First-principles data

## orthorhombic Fe2PtPd (Pmmm)
r2SCAN results
density of states within about 0.2 eV of the Fermi level: 0.592 states/eV per atom
mean Fermi velocity: 4.956 10⁵ m/s
spin polarisation near the Fermi level: -53.69 %
largest spin moment on one atom: 3.183 μB

## cubic W3Al (Pm-3n)
PBE results
remark: doubtful: it includes the strain energy of another functional's geometry
energy of formation: -0.06 eV per atom

## trigonal InAlN2 (P3m1), -1.5% uniaxial strain along [0001]
GW (G₀W₀@PBE) results
computed band gap: 1.55 eV
lab value: Al0.5In0.5N (alloy, wurtzite, P63mc): optical gap = 2.56 eV (film, sputtered on sapphire, degenerate n-type 10^20-10^21 cm-3, Burstein-Moss shifted)

## monoclinic Tl2LaLuS4 (C2/m)
MACE-MPA-0 (machine-learned potential) results
energy of formation: -1.50 eV per atom

## rhombohedral KNbO3 (R3m), +2% uniaxial strain along [0001]
rSCAN results
computed smallest direct gap: 3.855 eV

## tetragonal CaMgHf2P4 (P4/mmm)
PBEsol results
remark: doubtful: it includes the strain energy of another functional's geometry
energy of formation: -1.01 eV per atom

## hexagonal Sc2MoN2O2 (P-6m2)
MACE-MPA-0 (machine-learned potential) results
remark: without LO-TO splitting
top optical phonon: 500 cm⁻¹

## cubic Au2NiAg (F-43m)
PET-OMat-S (machine-learned potential) results
volume: 16.2 Å³ per atom

## orthorhombic CsCoHfO4 (Imm2)
r2SCAN results
largest spin moment on one atom: 2.910 μB

## orthorhombic Sn3SiO8 (Immm), +1.5% biaxial strain in the (001) plane
PBEsol results
lattice constant a: 6.261 Å
lattice constant b: 6.656 Å
lattice constant c: 6.527 Å
density: 6.254 g/cm³
mean distance to the nearest neighbour: 1.914 Å
shortest distance from O to its first shell of neighbours: 1.835 Å

## Na (Im-3m)
LDA results
volume: 33.3 Å³ per atom
lab value: volume = 37.71 Å³/atom (5 K, diffraction)

## KYF2I2 (R3m)
PBE+D3(BJ) results
lowest optical phonon at the zone centre (negative if imaginary): 31.49 cm⁻¹